formula & symmetry & system & method & remark & result & measured \\
\hline
magnesiocoulsonite (V$_2$MgO$_4$) & - & - & MGGAC & not the ground state & magnetic moment per atom 0.57 μB per atom & - \\
Co$_6$MnTi & P4/mmm, No. 123 & +0.5% isotropic strain within the (001) plane & PBEsol+DMFT & - & calculated electronic band gap 0.00 eV & - \\
VZr$_4$O$_3$N$_2$ & R$\bar{3}$m, No. 166 & - & DFT-PBEsol & - & ΔE$_f$ -2.18 eV per atom & - \\
Na3AlF6 & I4/mmm & at 5 GPa & hybrid DFT (HSE06) & - & calculated electronic band gap 7.65 eV & - \\
Ni$_4$Fe$_3$Mo$_2$ & C2/m, No. 12 & - & DFT (r2SCAN) & doubtful: it includes the strain energy of another functional's geometry & ΔE$_f$ 0.09 eV per atom & - \\
MnMg$_2$Cl$_6$ & C2/m, No. 12 & magnetic moments reversed on every other (001) plane & r²SCAN+rVV10 & - & magnetic moment per atom 0.00 μB per atom & - \\
CuBa2Fe2N3 & C2/c & - & MACE-MPA-0 (machine-learned potential) & - & ΔE$_f$ -0.41 eV per atom & - \\
Au$_6$PdTi & C2/m, No. 12 & uniaxial strain ε = -1% along [100] & DFT (r2SCAN) & - & longest Ti–X distance (X = first-shell neighbor) 2.907 angstrom; mean lateral strain ε$_{lat}$ 0.439 % & - \\
HgGaCl4 & P-1 & +1.2% uniaxial strain along [100] & rev-vdW-DF2 & - & average volume per atom 27.0 Å³/atom & - \\
C7H5I2NO2 & P-1 & - & rVV10 & - & lowest zone-centre optic mode frequency (negative when imaginary) 34.75 cm-1 & - \\
Y3Lu3Ta2O14 & C2 & +2.4% shear strain between [010] and [001] & r²SCAN+rVV10 & - & harmonic average of the effective mass of holes over crystal directions 1.778 m_0 & - \\
CuTiSi & P6$_3$/mmc, No. 194 & - & HSE12s & - & C33 231.1 GPa; C44 90.75 GPa; Hill-averaged Poisson ratio 0.264; longitudinal sound velocity v$_l$ (polycrystalline) 6.961 km/s; S-wave velocity of the polycrystalline material 3.941 km/s; θ$_D$ from elastic constants 547.5 K & - \\
2H-tungsten disulfide & P6$_3$/mmc, No. 194 & - & r²SCAN+rVV10 & - & average volume per atom 18.1 Å³/atom & volume 17.68 Å³/atom (diffraction) \\
CuAg7 & I4/mmm & - & MS-PBEl & doubtful: it includes the strain energy of another functional's geometry & ΔE$_f$ 0.05 eV per atom & - \\
sellaite (magnesium fluoride) & - & +3% isotropic strain within the (110) plane & DFT-PBEsol & - & ε(0) 6.1 & unstrained MgF2 (P42/mnm): static permittivity 5.1 \\
PtMnS$_4$ & C2/m, No. 12 & - & BEEF-vdW & - & incompressibility 27 GPa & - \\
GeSn$_3$S$_6$Te$_2$ & P3m1, No. 156 & applied [11$\bar{2}$0]–[1$\bar{1}$00] shear of +3.38% & r²SCAN+D3(BJ) & doubtful: the average over energy may be far from the value at the Fermi level itself, and can even change the other way & N(E) within ~0.4 eV of E$_F$ 0.236 states/eV per atom & - \\
Ni$_3$Pd$_3$Fe$_2$ & Pmmm, No. 47 & ε$_{biax}$ = -3% in the (001) plane, all other strains zero & HISS & - & magnetic moment per atom 1.25 μB per atom & - \\
xenon difluoride & I4/mmm, No. 139 & pressurized to 4 GPa & MACE-MPA-0+D3(BJ) (machine-learned potential) & - & average volume per atom 18.7 Å³/atom & - \\
Sn$_3$Te & I$\bar{4}$, No. 82 & - & DFT-PBEsol & - & N(E) within ~0.4 eV of E$_F$ 0.543 states/eV per atom & - \\
TiAgAl3 & P3m1 & at 10 GPa & OFR2 & - & N(E) within ~0.2 eV of E$_F$ 0.571 states/eV per atom & - \\
ZnPdCoCa$_2$ & Imm2, No. 44 & - & PET-OMat-S (machine-learned potential) & - & lowest zone-centre optic mode frequency (negative when imaginary) 92.23 cm-1 & - \\
AuNa$_5$Cl$_4$ & C2/m, No. 12 & - & revTPSS & doubtful: it includes the strain energy of another functional's geometry & ΔE$_f$ -1.45 eV per atom & - \\
GaW & I4$_1$/amd, No. 141 & - & DFT (r2SCAN) & - & N(E) within ~0.2 eV of E$_F$ 0.493 states/eV per atom & - \\
Ga$_7$Ag$_2$LaCa$_2$ & R$\bar{3}$m, No. 166 & lattice parameters set to Ca$_2$LaAg$_2$Al$_7$ values & r²SCAN-L & - & calculated electronic band gap 0.00 eV & - \\
GaCo$_3$ & Fm$\bar{3}$m, No. 225 & - & WC & - & ΔE$_f$ -0.10 eV per atom & - \\
aluminum vanadate & Cmcm, No. 63 & - & DFT (r2SCAN) & - & calculated electronic band gap 3.48 eV & - \\
Pd$_2$Ti & I4/mmm, No. 139 & - & DFT-PBEsol & - & average volume per atom 14.9 Å³/atom & - \\
AuNi$_2$Zn$_9$ & P4/mmm, No. 123 & - & MACE-MPA-0 (machine-learned potential) & - & C44 40.38 GPa; Hill-averaged Poisson ratio 0.355; longitudinal sound velocity v$_l$ (polycrystalline) 4.035 km/s; S-wave velocity of the polycrystalline material 1.912 km/s; θ$_D$ from elastic constants 266.6 K & - \\
SiBr3 & R-3 & - & r²SCANh & - & calculated electronic band gap 5.36 eV & - \\
RuRh4Ni5 & P3m1 & - & DFT (r2SCAN) & - & average volume per atom 12.4 Å³/atom & - \\
GaB2NSb2 & P3m1 & - & PET-MAD-S 1.6 (machine-learned potential) & - & average volume per atom 16.2 Å³/atom & - \\